Computed values

crystal & space group & case & experiment & theory & remark & result \\
\hline
PbLi & Fd$\bar{3}$m & in the unit cell of LiIn & - & RPBE & - & near-Fermi-level density of states (DOS, window half-width ≈ 0.2 eV) 0.342 states/eV per atom; average Fermi velocity 7.406 10⁵ m/s \\
Mg2AsBr & R3m & on the lattice of Mg2AsCl & - & r2SCAN & - & calculated band gap 0.60 eV \\
TiZrBa$_{2}$O$_{6}$ & P4mm & - & - & MACE-MPA-0 (machine-learned potential) & - & ΔH$_{f}$ -3.30 eV atom⁻¹ \\
IrCo$_{3}$ & Pmm2 & (001) plane strained biaxially by +2% & - & PBEsol & - & net spin moment 1.31 μ_B/atom \\
H$_{4}$MnO$_{2}$BrCl & Cm & +1.5% axial strain in the [010] direction & - & HSE06 & - & calculated band gap 4.59 eV \\
MoW$_{2}$Si$_{6}$ & C222 & +4.5% axial strain in the [100] direction & - & PBEsol & - & lattice constant a 4.782 Å; length of lattice vector b 7.912 Å; c-axis length 6.508 Å; ρ 8.526 g/cc; average distance from each atom to its closest neighbor 2.543 Å; minimum first-shell coordination distance d$_{min}$ of Mo 2.565 Å \\
GaInTl$_{2}$Se$_{4}$ & I$\bar{4}$2m & - & - & PBEsol & - & calculated band gap 0.56 eV \\
Nb$_{4}$C$_{2}$PS & P$\bar{6}$m2 & +2.4% equibiaxial strain in (0001), other strain components zero & - & PW91 & - & near-Fermi-level density of states (DOS, window half-width ≈ 0.2 eV) 0.418 states/eV per atom \\
tetragonal CeGe2Ni2 & I4/mmm & - & - & PBEsol & - & atomic volume 16.1 A^3/atom \\
Hf$_{2}$BaO$_{5}$ & C2/m & +2.25% axial strain in the [010] direction & - & PBEsol & doubtful & maximum first-shell Hf–neighbour separation r$_{max}$ 2.321 Å \\
rutile GeO$_{2}$ & P4$_{2}$/mnm & - & band gap = 4.68 eV (rutile, 10 K, optical absorption) & GW (G0W0@LDA) & - & calculated E$_{g}$^dir 3.136 eV \\
Rh$_{3}$La$_{7}$ & P6$_{3}$mc & - & band gap = 0 eV (D10_2, a metal, no gap) & LDA & - & calculated band gap 0.00 eV \\
4H-SnS$_{2}$ & - & - & SnS2 (P-3m1): formation enthalpy = -167.4 kJ/mol, or -0.5783 eV/atom (298 K) & PBE+D3(BJ) & - & ΔH$_{f}$ -0.53 eV atom⁻¹ \\
Sn$_{3}$S$_{5}$Se & P3m1 & - & - & PBE & doubtful: it includes the strain energy of another functional's geometry & ΔH$_{f}$ -0.35 eV atom⁻¹ \\
CuLiCl$_{2}$ & R$\bar{3}$m & - & - & PBE+D3(BJ) & - & calculated E$_{g}$^dir 2.105 eV \\
wurtzite MgSe & P6$_{3}$mc & - & a = 4.145, c = 6.723 Å (hexagonal); MgSe (cubic): density = 4.2 g/cm³ & PBEsol & - & lattice constant a 4.220 Å; c-axis length 6.782 Å; ρ 3.279 g/cc; average distance from each atom to its closest neighbor 2.569 Å \\
Ni$_{2}$PdPtSi$_{2}$ & P3m1 & - & - & PBEsol & - & near-Fermi-level density of states (DOS, window half-width ≈ 0.2 eV) 0.400 states/eV per atom \\
NbW$_{2}$RuO$_{8}$ & Cmmm & at 12 gigapascals & - & PBEsol & - & maximum first-shell Ru–neighbour separation r$_{max}$ 2.019 Å; relative volume variation -3.796 % \\
SnCSi$_{2}$O$_{8}$ & Imm2 & - & - & MACE-MPA-0 (machine-learned potential) & - & lowest Γ-point phonon frequency excluding acoustic modes (imaginary reported as negative) 64.38 cm-1 \\
AlGaInN$_{3}$ & P3m1 & - & - & HSE06 & - & calculated E$_{g}$^dir 1.972 eV \\
Ge3Hf3N8 & R3 & - & - & LDA & - & calculated E$_{g}$^dir 1.373 eV \\
InAlAsP & Pmm2 & -2% biaxial strain in the (001) plane & - & PET-MAD-S 1.6 (machine-learned potential) & - & strain energy 6.151 meV/atom; direction-averaged in-plane stress σ$_{ip}$ (positive for tension) -2.045 GPa \\
CoFeO$_{2}$ & P2/m & - & - & PBEsol & doubtful: the average over energy may be far from the value at the Fermi level itself, and can even change the other way & near-Fermi-level density of states (DOS, window half-width ≈ 0.4 eV) 0.593 states/eV per atom \\
GeSSe & - & two-dimensional crystal & - & HSEsol & - & calculated E$_{g}$^dir 1.368 eV \\
Al$_{5}$Ni & C2/m & -4.5% axial strain in the [100] direction & - & PBE & - & atomic volume 14.9 A^3/atom \\
GaVP & P$\bar{6}$2m & - & - & LDA & doubtful: it includes the strain energy of another functional's geometry & ΔH$_{f}$ -0.30 eV atom⁻¹ \\
zinc-blende CdSe & - & (111) plane strained biaxially by +1.5% & - & Stillinger-Weber (force field) & - & strain energy 4.307 meV/atom; direction-averaged in-plane stress σ$_{ip}$ (positive for tension) 1.630 GPa \\
ZrPtSSe$_{3}$ & - & two-dimensional crystal, -0.75% equibiaxial in-plane strain & - & PBE & doubtful & IP 5.40 eV \\
Al2TeSe & - & sheet, +2% biaxial strain in its plane & - & LAK & - & strain energy 7.469 meV/atom; average in-plane stress (tensile positive) 1.700 N/m \\
NbHf$_{3}$N$_{4}$ & C2/m & ordered C2/m structure with 46% unlike-atom pairs & - & PBE & - & atomic volume 11.5 A^3/atom \\
alpha-Ta$_{2}$C & - & (0001) plane strained biaxially by +2% & unstrained Ta2C (P-3m1): volume = 13.77 Å³/atom (293 K, diffraction) & SevenNet-0 (machine-learned potential) & - & atomic volume 14.3 A^3/atom \\
ordered MnSe$_{0.5}$Te$_{0.5}$ & P2/m & -1.5% axial strain in the [001] direction & - & PBE & - & atomic volume 21.7 A^3/atom \\